Calculated properties

Task: estimate the PBEsol+D3 result for TeO2Cl2 (P4/mmm, No. 123).
Answer: electronic density of states near the Fermi level (within about 0.2 eV) 0.099 states/eV per atom

Task: estimate the PBEsol result for Sn4SeS3 (Pm) (-2.4% biaxial strain in the (010) plane).
Answer: cell volume per atom 23.1 Å3/atom

Q: What does HSE06 give for Y2RePt3Si4 (P-4m2, No. 115) ((001)-plane biaxial strain: +4.5%)?
A: The cell volume per atom is 17.8 Å3/atom.

Q: What does r2SCAN+D3(BJ) give for InAlTeS2 (Cm, No. 8)?
A: The heat of formation is -0.82 eV atom⁻¹.

Q: What does GFN1-xTB (tight binding) give for Ag2ZnBr2I2 (P1, No. 1)?
A: The harmonic average of the effective mass of holes over crystal directions is 0.905 m_0, the modulus of rigidity (Hill average) is 6.23 GPa, the Hill Young's modulus EH is 16.20 GPa, the Poisson's ratio from the Hill-averaged bulk and shear moduli is 0.301 and the polycrystalline longitudinal sound velocity is 2.116 km s⁻¹.

Task: estimate the LDA result for Pb4Sn2STe5 (P3m1, No. 156).
Answer: cell volume per atom 30.2 Å3/atom

Q: What does PET-MAD-S 1.6 (machine-learned potential) give for Mg2TlAl2 (P2/m, No. 10)?
A: The modulus of rigidity (Hill average) is 14.94 GPa, the Hill Young's modulus EH is 40.46 GPa, the Poisson's ratio from the Hill-averaged bulk and shear moduli is 0.354, the polycrystalline longitudinal sound velocity is 3.667 km s⁻¹, the polycrystalline shear wave velocity is 1.745 km s⁻¹ and the Debye temperature ΘD from the average sound velocity is 212.6 K.

Task: estimate the PBEsol result for Lu3Cu3SeS5 (P31m, No. 157) (applied [1-100]–[11-20] shear of +3%) (remark: doubtful).
Answer: electron effective mass m* 0.61 m_0

In experiments on Mg3N2 (anti-bixbyite, Ia-3), the band gap is 2.8 eV.
Task: estimate the HSE06 result for anti-La2O3-type Mg3N2.
Answer: computed minimum direct band gap 2.834 eV and harmonic average of the effective mass of holes over crystal directions 0.470 m_0

Task: estimate the EAM (force field) result for NiAl4 (I4/m, No. 87) ((001)-plane biaxial strain: -2.4%).
Answer: elastic strain energy 6.758 meV/atom and average in-plane stress (tensile positive) -3.628 GPa

Task: estimate the HISS+SOC result for C6HI2N3O6 (C2, No. 5).
Answer: computed bandgap 2.89 eV

Q: What does PBEsol give for MnB4 (Immm, No. 71)?
A: The magnetic moment per atom is 0.10 Bohr magnetons per atom.

Task: estimate the PBEsol result for PuGa (R-3m) (remark: not the ground state; without LO-TO splitting).
Answer: highest Γ-point phonon frequency 179 cm-1

In experiments on Ta3B4 (Immm), the volume is 10.30 Å³/atom (diffraction).
Task: estimate the r2SCAN result for Ta3B4 (Immm, No. 71).
Answer: cell volume per atom 10.3 Å3/atom

Q: What does rMS-RPBEl give for ZrNiGe4 (P4/mmm) (-1% biaxial strain in the (001) plane)?
A: The computed bandgap is 0.00 eV.

Task: estimate the r2SCAN result for U2RuGa8 (P4/mmm, No. 123) (remark: not the ground state).
Answer: electronic density of states near the Fermi level (within about 0.4 eV) 0.530 states/eV per atom and spin polarization P close to the Fermi level 19.53 %

Q: What does PBEsol+D3(BJ) give for C14N2H6TeSe (P1) (remark: doubtful)?
A: The electron effective mass m* is 0.43 m_0.

Q: What does r2SCAN+SOC give for RbZrBr3 (P63/mmc, No. 194)?
A: The electronic density of states near the Fermi level (within about 0.2 eV) is 0.498 states/eV per atom.

Q: What does optB86b-vdW give for Ca2FeO3Br (P4/nmm, No. 129) (remark: not the ground state; doubtful: it includes the strain energy of another functional's geometry)?
A: The heat of formation is -2.42 eV atom⁻¹.

Task: estimate the HSE06 result for CrWO4 (P-1, No. 2).
Answer: largest local spin magnetic moment μ_spin 2.853 Bohr magnetons

Q: What does HSE06 give for RbCuScF6 (P312, No. 149)?
A: The computed bandgap is 0.00 eV.

Q: What does MACE-MPA-0 (machine-learned potential) give for HfVMo2N2 (Amm2, No. 38)?
A: The lowest zone-center optical phonon frequency (negative if imaginary) is -85.09 cm-1.

Task: estimate the PET-OMat-S (machine-learned potential) result for IrC6N6H3 (P-31m, No. 162).
Answer: modulus of rigidity (Hill average) 21.32 GPa, Hill Young's modulus EH 56.03 GPa, c11 69.14 GPa, c12 27.49 GPa, c13 66.61 GPa and c33 114.0 GPa

Task: estimate the vdW-DF result for LuHBrI (P3m1) (remark: doubtful: it includes the strain energy of another functional's geometry).
Answer: energy relative to the P-3m1 ordering with 10% unlike pairs -0.035 meV/atom

Q: What does TM give for AgZnIn2 (R-3m) (+2.4% biaxial strain in the (0001) plane)?
A: The electronic density of states near the Fermi level (within about 0.2 eV) is 0.345 states/eV per atom.

When Bi (R-3m) is measured, the volume is 35.07 Å³/atom (78 K, diffraction).
Task: estimate the PBEsol result for simple cubic Bi (Pm-3m).
Answer: cell volume per atom 33.5 Å3/atom

Task: estimate the r2SCAN result for Cs2Ca2AsSb (P4mm).
Answer: bulk modulus 20 GPa

Q: What does PBEsol give for HfNiAgAl (F-43m, No. 216)?
A: The cell volume per atom is 15.3 Å3/atom.

Task: estimate the PBEsol result for Cs2Rb2KCuSb2 (R-3m, No. 166) ((10-10)-plane biaxial strain: +2%).
Answer: computed minimum direct band gap 0.837 eV

Q: What does HSE06 give for Li2ThBi2 (P-3m1, No. 164) (under an applied pressure of 1 GPa)?
A: The cell volume per atom is 27.5 Å3/atom.

Task: estimate the HSE06 result for MgMn2Pt9 (P4/mmm, No. 123).
Answer: electronic density of states near the Fermi level (within about 0.4 eV) 0.531 states/eV per atom, spin polarization P close to the Fermi level 5.52 % and largest local spin magnetic moment μ_spin 4.350 Bohr magnetons

Q: What does SevenNet-0 (machine-learned potential) give for Ba2UMnS6 (Fm-3m, No. 225) (uniaxial strain ε = +1% along [110])?
A: The elastic strain energy is 0.441 meV/atom and the uniaxial stress (tension positive) is 0.565 GPa.